{"formula": "monoclinic Al5As3S3", "sg": "P2_1, No. 4", "xc": "DFT-HSE06", "calculated minimum direct band gap [eV]": 3.11}
{"formula": "triclinic Lu11Y11Ag2O36", "sg": "P1, No. 1", "xc": "DFT-r2SCAN", "net spin moment [Bohr magnetons per atom]": 0.00}
{"formula": "monoclinic TeSe5", "sg": "C2, No. 5", "xc": "r²SCAN+rVV10", "calculated E_gap [eV]": 0.91}
{"formula": "tetragonal NiZnP(1 0 0)", "sg": "P4/nmm, No. 129", "case": "NSP calculation", "xc": "DFT-r2SCAN", "surface energy per unit area [J m-2]": 1.04}
{"formula": "tetragonal BaLaHOF2", "sg": "P4/nmm, No. 129", "xc": "r²SCAN+rVV10", "shear modulus G [GPa]": 36, "elastic modulus [GPa]": 92}
{"formula": "monoclinic RbF·H2O", "sg": "Cm, No. 8", "xc": "r²SCAN+rVV10", "incompressibility [GPa]": 25}
{"formula": "triclinic Mg10In2O13", "sg": "P-1, No. 2", "xc": "DFT-r2SCAN", "net spin moment [Bohr magnetons per atom]": 0.00}
{"formula": "HfMo2", "sg": "Fd-3m", "case": "(311) surface", "xc": "DFT-r2SCAN", "surface energy per unit area [J m-2]": 2.84}
{"formula": "monoclinic Li5Ca4MgSiPN8", "sg": "Pm, No. 6", "xc": "PBE0", "volume per atom [Å^3/atom]": 11.2}
{"formula": "orthorhombic ZnSO4", "sg": "P2_12_12_1, No. 19", "xc": "DFT-HSE06", "calculated E_gap [eV]": 6.27}
{"formula": "Ac4FeAl3O12", "sg": "Im-3m", "xc": "DFT-r2SCAN", "incompressibility [GPa]": 198}
{"formula": "orthorhombic Ti2Ta14WSi4B18", "sg": "Cmmm, No. 65", "xc": "DFT-r2SCAN", "net spin moment [Bohr magnetons per atom]": 0.00}
{"formula": "MoO3", "sg": "P212121", "xc": "DFT-HSE06", "calculated minimum direct band gap [eV]": 3.16, "observed": "MoO3 (orthorhombic alpha-MoO3, Pnma): smallest direct gap = 3.2 eV (nanostructure, diffuse reflectance spectroscopy)"}
{"formula": "monoclinic Na2Li2ZnTeO6", "sg": "C2/m, No. 12", "xc": "DFT-r2SCAN", "calculated E_gap [eV]": 2.77}
{"formula": "monoclinic TeSe2", "sg": "C2, No. 5", "xc": "r²SCAN+rVV10", "calculated E_gap [eV]": 0.76}
{"formula": "orthorhombic YPt2Cu7Au3(1 2 1)", "sg": "Imm2, No. 44", "xc": "DFT-r2SCAN", "surface energy per unit area [J m-2]": 1.45}